First-principles data

SevenNet-l3i5 (machine-learned potential) predicts that SrSi2-type barium disilicide (+1% strain applied along the [001] axis) has a volume of 25.9 Å3/atom. In experiments on unstrained BaSi2 (P-3m1), the volume is 25.20 Å³/atom (diffraction).